TiPt2SSe5 in Cm was studied in HSE06+D3(BJ) (remark: doubtful: it includes the strain energy of another functional's geometry), where its formation energy equals -0.72 eV atom⁻¹.
Within r2SCAN, ordered CsRbTe0.5Se0.5 in P21/m is found to have a volume of 51.2 Å³/atom.
Au2CdGeTe4 in I-42m was studied in PBEsol, where its density of states within about 0.2 eV of the Fermi energy equals 0.152 states/eV per atom.
Fe6InSi in R-3m (ferromagnetically ordered) was studied in r2SCAN, where its density of states within about 0.2 eV of the Fermi energy equals 0.684 states/eV per atom, its degree of spin polarisation around E_F equals -45.88 % and its largest local magnetic moment (spin contribution) equals 2.617 μ_B.
Within r2SCAN, Ti2Au3 in Cmcm is found to have a ρ of 13.50 g/cc, a mean NN distance of 2.804 angstrom, an a-axis lattice constant of 14.43 angstrom, a b of 4.945 angstrom, a c-axis lattice parameter of 4.736 angstrom and an average of the 12 shortest interatomic distances from the Au site of 2.885 angstrom.
PdO2F in C2221 was studied in HSE03+SOC, where its volume equals 12.0 Å³/atom.
NbZrW2C4 in P2/m was studied in PET-OMAD-S (machine-learned potential), where its bulk elastic modulus equals 293 GPa.
MgY2S3 in P-3m1 was studied in r2SCAN, where its elastic stiffness coefficient c33 equals 140.2 GPa, its elastic stiffness coefficient c44 equals 62.05 GPa, its VRH Poisson's ratio equals 0.267, its longitudinal sound velocity v_l (polycrystalline) equals 6.089 km s⁻¹, its transverse wave speed c_T in a polycrystalline solid equals 3.433 km s⁻¹ and its Debye characteristic temperature from elastic data equals 417.9 K.
TlIF6 in R-3m was studied in PBEsol, where its direction-averaged hole mass m_h (harmonic mean) equals 4.148 mₑ and its median optical transition energy equals 7.599 eV.
Within PBEsol, CsGa5S8 in C2/m is found to have a formation energy of -0.75 eV atom⁻¹.
Within HSE06+D3(BJ), Mg2Ga2S2Se3 in P-3m1 is found to have a volume of 20.9 Å³/atom.
CaLaSe2 in P4/mmm was studied in PBEsol+SOC, where its Debye characteristic temperature from elastic data equals 291.4 K.
Within r2SCAN, Cs2Te3 in Cmc21 (ε_[100] = +1%, uniaxial) is found to have a volume of 47.3 Å³/atom.
In the lab, YRu3B2 (P6/mmm) shows a volume of 13.13 Å³/atom (diffraction). Within r²SCAN+SOC, YRu3B2 in P6/mmm is found to have a volume of 13.1 Å³/atom.
Within HSE06, AgBC4PN3 in R3m (ε_[11-20] = -1.2%, uniaxial) is found to have a calculated direct gap E_g,dir of 5.200 eV, a strain energy of 0.157 meV/atom and a longitudinal stress in uniaxial tension (+) or compression (−) of -0.158 GPa.
Within r²SCAN+D3(BJ), TiMo3Se6Te2 in Imm2 (4 GPa) is found to have an a-axis lattice constant of 3.347 angstrom, a b of 25.09 angstrom, a c-axis lattice parameter of 5.836 angstrom, a ρ of 7.216 g/cc, a mean NN distance of 2.543 angstrom and a smallest first-neighbour distance of titanium of 2.513 angstrom.